DFT results

In2Ga2SSe3 (space group P3m1) | PBE+D4 (remark: doubtful: the cell isn't fully relaxed) | atomic volume 26.0 A^3/atom
AlNaSi (space group No. 129) | PBE | N(E) within ~0.2 eV of E_F 0.150 states/eV per atom
MgCdPb2O4 (space group I4mm), +1.6% biaxial strain in the (001) plane | r2SCAN+rVV10 | electron effective mass m* 0.37 m₀
AlIr2Mg (space group No. 225) | PET-OMat-S (machine-learned potential) | frequency of the lowest Γ-point optical mode (negative values denote imaginary frequencies) 140.9 cm^-1
ZnCdMg2O4 (space group No. 123), biaxial ε_∥ = +3%, (001) plane | LDA (remark: without LO-TO splitting) | top zone-centre optical mode 649 cm^-1
GaAlO3 (space group Pmn21), +1% biaxial strain in the (001) plane | HSE06@PBE | calculated smallest valence-to-conduction band gap at the same k-point 4.309 eV; vs experimental value: GaAlO3 (alloy, R-3c): band gap 6.45 eV (film, XPS energy-loss onset)
Pt2Si3 (space group No. 194), biaxial ε_∥ = +0.8%, (0001) plane | MACE-MPA-0 (machine-learned potential) | energy difference ΔE with respect to the unstrained lattice 1.726 meV atom⁻¹ | mean biaxial stress (tension positive) 2.141 GPa
CoMnLi2P2 (space group No. 115), biaxial ε_∥ = +0.5%, (001) plane | PBE | N(E) within ~0.2 eV of E_F 0.536 states/eV per atom | energy difference ΔE with respect to the unstrained lattice 0.390 meV atom⁻¹ | mean biaxial stress (tension positive) 0.905 GPa
willemite-II Si3N4 (space group I-43d), -0.5% biaxial strain in the (111) plane | PBE (remark: without LO-TO splitting) | top zone-centre optical mode 916 cm^-1; vs experimental value: unstrained Si3N4 (P63/m): highest zone-centre phonon 1047 cm⁻¹ (Raman)
Ni2AgSn (space group Fm-3m) | WC | atomic volume 14.2 A^3/atom
Ni2Pd3PtFe2 (space group No. 38), [010] axis strained uniaxially by +3.6% | PET-OMat-S (machine-learned potential) | energy difference ΔE with respect to the unstrained lattice 7.491 meV atom⁻¹ | longitudinal stress in uniaxial tension (+) or compression (−) 4.942 GPa
Sn2SeTe, nanosheet | RPBE (remark: doubtful) | calculated band gap 0.85 eV
Zn4CdTe5 (space group No. 119), under 4 GPa | PBEsol | calculated band gap 1.35 eV
Sn2PbBaO6 (space group No. 25) | HSE06@PBE | calculated smallest valence-to-conduction band gap at the same k-point 3.410 eV
GeSiC2 (space group No. 156) | PBE | calculated smallest valence-to-conduction band gap at the same k-point 3.063 eV
rock-salt YAs (space group Fm-3m), -1.5% uniaxial strain along [001] | CHGNet 0.3.0 (machine-learned potential) | frequency of the lowest Γ-point optical mode (negative values denote imaginary frequencies) 118.7 cm^-1
MoSiC2 (space group R3m) | PBE | N(E) within ~0.2 eV of E_F 0.395 states/eV per atom | ⟨v_F⟩ 3.097 10⁵ m/s
GaInN2 (space group No. 8), [001] axis strained uniaxially by -3% | PBEsol | calculated smallest valence-to-conduction band gap at the same k-point 0.482 eV; vs experimental value: In0.5Ga0.5N (alloy, wurtzite, P63mc): band gap 1.75 eV (film, 295 K, optical absorption)
ZnMgO2 (space group No. 156) | GW (G0W0 from PBE) | calculated band gap 3.45 eV; vs experimental value: Mg0.5Zn0.5O (alloy): band gap 4.5 eV (film)
gamma-TiAl (space group P4/mmm) | PBE+rVV10L | atomic volume 16.1 A^3/atom
Zr2SiGe (space group Pmn21), -1% biaxial strain in the (001) plane | LDA | N(E) within ~0.2 eV of E_F 0.246 states/eV per atom | energy difference ΔE with respect to the unstrained lattice 3.542 meV atom⁻¹ | mean biaxial stress (tension positive) -3.311 GPa
Al6NbTi (space group No. 12), biaxial ε_∥ = -1%, (100) plane | LDA | lattice constant a 9.348 Å | lattice parameter b 3.748 Å | c-axis lattice parameter 7.503 Å | crystal density 4.176 g/cm3 | average nearest-neighbor distance ⟨d_NN⟩ 2.646 Å | shortest Ti–X distance (X in the first shell) 2.633 Å
LuScO3 (space group No. 156) | PBEsol | frequency of the lowest Γ-point optical mode (negative values denote imaginary frequencies) 149.7 cm^-1 | mean clamped-ion dielectric constant 4.765 | static refractive index n(0) averaged over directions 2.183 | n_e − n_o -0.067
β-quartz GeO2 (space group No. 180) | WC (remark: doubtful) | hole eff. mass (directional harmonic avg.) 3.785 m₀
Y2AlGaN4 (space group R3m) | revTPSS (remark: doubtful: it includes the strain energy of another functional's geometry) | formation enthalpy -1.07 eV atom⁻¹
Ta3Hf4 (space group No. 44) | LDA | atomic volume 19.2 A^3/atom
CrNiO3 (space group No. 146) | PBE | maximum site-projected spin moment 2.292 μB
AuNiPdSn (space group P3m1) | PBE | N(E) within ~0.2 eV of E_F 0.527 states/eV per atom | ⟨v_F⟩ 4.681 10⁵ m/s
VSe (space group P63/mmc), on the lattice of NiSe | PBEsol | N(E) within ~0.2 eV of E_F 1.064 states/eV per atom | spin polarization ratio near the Fermi energy 4.92 % | maximum site-projected spin moment 0.989 μB
Ti3SeS2 (space group P-6m2), -1% uniaxial strain along [0001] | rSCAN (remark: doubtful) | N(E) within ~0.2 eV of E_F 0.195 states/eV per atom
NaC12 (space group No. 191) | r2SCAN | N(E) within ~0.4 eV of E_F 0.127 states/eV per atom
TiNb3O8 (space group No. 12), biaxial ε_∥ = -4.5%, (001) plane | PBE | N(E) within ~0.4 eV of E_F 0.442 states/eV per atom | energy difference ΔE with respect to the unstrained lattice 37.38 meV atom⁻¹ | mean biaxial stress (tension positive) -11.45 GPa